Computed values

BInN2 (space group P-4m2, No. 115) / DFT (r2SCAN) / maximum phonon frequency at Γ (simulation cell): 892.8 1/cm
L12 FePd3 (space group Pm-3m) / hybrid DFT (HSE06) / density of electronic states g(E) within roughly 0.2 eV on either side of the Fermi level: 0.359 states/eV per atom / spin polarization near EF: -37.39 % / largest atomic spin magnetic moment: 3.847 Bohr magnetons [measured: ordered moment = 2.73 μB (ordered AuCu3 type, for Fe)]
VCo2Zn (space group P4/mmm) / RPA@r2SCAN / E_form: -0.10 eV/atom
BiIn2LaSTe3 (space group Pm, No. 6) / r2SCAN+SOC (remark: doubtful: the cell and its end members may not have kept one structure) / mixing energy relative to LaIn2BiTe4 and LaIn2BiS4 in the P2/m structure: 18.23 meV/atom
PtRuCuAl (space group P42/mmc) / DFT-PBEsol / E_form: -0.39 eV/atom
Be2Cd2HgS6Zn (space group Cm, No. 8) / DFT (r2SCAN) / a: 20.44 Å / b lattice parameter: 3.834 Å / cell length c: 6.673 Å / mass per unit volume: 4.708 g/cc / mean nearest-neighbour (NN) spacing: 2.280 Å / β (conventional cell): 109.0 °
barium metaplumbate (BaPbO3) (space group R-3, No. 148) / HISS+SOC / computed energy gap: 3.68 eV
Nb3W3Ge2Si (space group P-62m) / DFT-PBEsol / average volume per atom: 15.5 A^3/atom
InGa3As3Sb (space group Pm) / DFT-PBEsol / average volume per atom: 25.5 A^3/atom
CdHg2Te5Zn2 (space group Imm2, No. 44) / DFT-PBEsol / average volume per atom: 31.7 A^3/atom
Cd2Hg2MgS6Zn (space group Cm, No. 8) / hybrid DFT (HSE06) / avg. distance from Hg to its 4 NNs: 2.551 Å / avg. distance from Mg to its 4 NNs: 2.457 Å
AlInNa2SSe3 (space group P1, No. 1) / DFT (r2SCAN) / direction-averaged optical dielectric constant: 4.463 / directionally averaged long-wavelength refractive index: 2.113